DFT results

evGW0@r²SCAN predicts that Sr2In2O5 in I-42m, no. 121 (in the Ba2In2O5 lattice) has a calculated band gap of 2.99 eV.
As measured, unstrained AlCu (body-centered orthorhombic) has a band gap of 0 eV (metallic, no gap). HSE12+SOC predicts that AlCu in Cmcm, no. 63 (in the SnCu lattice) has a calculated band gap of 0.00 eV.
r2SCAN predicts that Pd4AuSn in C2/m (+1.5% uniaxial strain along [001], other dimensions held) has a mean distance to the nearest neighbour of 2.791 Å, a shortest distance from Au to its first shell of neighbours of 2.814 Å and a longest distance from Au to its first shell of neighbours of 2.950 Å.
MS-PBEl predicts that MgVPb in P4/nmm (at 4 GPa) has a volume of 19.3 Å³/atom.
BLYP predicts that HfInN2 in P4/mmm, no. 123 (remark: doubtful: it includes the strain energy of another functional's geometry) has an energy of mixing from HfN and InN in the Fm-3m structure of 154.6 meV/atom.
M11-L gives LiCaAs in P-6m2, no. 187 (remark: doubtful) a hole mass (harmonic mean over directions) of 0.650 m_e.
r2SCAN predicts that Mg2AgAlS4 in I-42m, no. 121 has a lattice constant a of 5.718 Å, a lattice constant c of 10.75 Å, a density of 2.945 g/cm³, a mean distance to the nearest neighbour of 2.345 Å and a mean distance from Mg to its 4 nearest neighbours of 2.448 Å.
HSE06 gives TaGaSeCl4 in C2, no. 5 (ε_[100] = -3%, uniaxial) a calculated band gap of 2.44 eV.
LDA predicts that AgCu2Al in I4/mmm has a density of states within about 0.2 eV of the Fermi level of 0.296 states/eV per atom and a mean Fermi velocity of 10.30 10⁵ m/s.
HSE06 gives Gd2Ru3Pt in R-3m, no. 166 a net moment of 2.26 μB/atom.
LAK predicts that MoSi2-type OsAl2 has a volume of 13.9 Å³/atom.
r2SCAN gives CuInSO in C2/m, no. 12 a highest zone-centre vibration of the computed cell of 602.2 cm⁻¹ and an energy of mixing from CuInO2 and CuInS2 in the R-3m structure of 50.77 meV/atom.
r2SCAN gives Ba2MgCl6 in P-62m a calculated band gap of 4.08 eV.
Experimentally, unstrained ZnTe (zinc blende, F-43m) has a highest zone-centre phonon of 177 cm⁻¹ (single crystal, 300 K, off-resonance Raman). PBEsol gives zinc blende ZnTe (+1.5% [110]/[001] shear strain) (remark: without LO-TO splitting) a top optical phonon of 184 cm-1.
r²SCAN+SOC gives NbV2C in Cmcm a volume of 11.8 Å³/atom.
r2SCAN gives Zr2SSeTe2 in P3m1, no. 156 (under 0.5 GPa pressure) a calculated band gap of 0.00 eV.
PET-OMAD-S (machine-learned potential) predicts that HgMgSe2 in P3m1, no. 156 has a volume of 27.5 Å³/atom.
In experiments on TiSe2 (P-3m1), the volume is 21.80 Å³/atom (diffraction). PET-OMAD-S (machine-learned potential) gives TiSe2 in P4_2/mnm, no. 136 a volume of 21.8 Å³/atom.
PET-MAD-S 1.6 (machine-learned potential) gives In4AlAs5 in Imm2 a lowest optical phonon at the zone centre (negative if imaginary) of 46.28 cm⁻¹, a mean lattice thermal conductivity at 300 K of 13.77 W/(m K) and a mean lattice thermal conductivity at 300 K with a single isotope of each element of 13.79 W/(m K).
PBEsol predicts that TiCuAl2 in P4mm has a lowest optical phonon at the zone centre (negative if imaginary) of 151.8 cm⁻¹.
GFN1-xTB (tight binding) gives InGa3PAs3 in Amm2 a volume of 24.0 Å³/atom.
r2SCAN gives MnFeNiGa in Imm2, no. 44 a volume of 11.7 Å³/atom.
r2SCAN gives InBi in P4/nmm (+1.5% shear strain between [100] and [001]) (remark: doubtful: it relaxed to a cell whose proportions differ from the given one's by over 8%) a density of states within about 0.2 eV of the Fermi level of 0.246 states/eV per atom, a mean Fermi velocity of 6.466 10⁵ m/s, an energy relative to the unstrained cell of 0.472 meV/atom and a shear stress of 0.305 GPa.
r2SCAN predicts that MgTiZr2C in P4/mmm, no. 123 (in the MgScZr2C lattice) has a resistivity times mean free path, ρλ (along c) of 14.63 10⁻¹⁶ Ω m².
r²SCAN+D3(BJ)-ATM predicts that BaBiBO4 in C2/m, no. 12 has a static permittivity of 16.6.
r2SCAN gives RhPtO2 in R-3m, no. 166 a volume of 11.9 Å³/atom.
When MgO (Fm-3m) is measured, the bulk modulus is 162.8 GPa (298 K, isothermal). PBEsol gives MgO in P6_3/m, no. 176 a bulk modulus of 96 GPa.
PBEsol gives SrBaMgPAs in Cmc2_1, no. 36 an energy of formation of -1.04 eV/atom.
SevenNet-0 (machine-learned potential) predicts that GeSi3C3Sn in Cm, no. 8 ((010) biaxial strain, ε = +0.5%) has an energy relative to the unstrained cell of 0.479 meV/atom and a mean in-plane stress, positive in tension of 1.130 GPa.
revTPSS predicts that AuFe2Zn in P4/mmm, no. 123 has a calculated band gap of 0.00 eV.
PBEsol gives In2Te5 in I4/m an elastic constant C33 of 53.81 GPa, an elastic constant C44 of 12.07 GPa, a highest zone-centre vibration of the computed cell of 186.9 cm⁻¹, a Poisson's ratio (Hill average) of 0.193, a longitudinal speed of sound in a polycrystal of 2.539 km/s and a transverse speed of sound in a polycrystal of 1.567 km/s.
r2SCAN predicts that TiCuAg in I4mm, no. 107 has a density of 8.061 g/cm³, a mean distance to the nearest neighbour of 2.665 Å, a lattice constant a of 3.243 Å, a lattice constant c of 8.588 Å and a mean distance from the Cu site to its 9 nearest neighbours of 2.695 Å.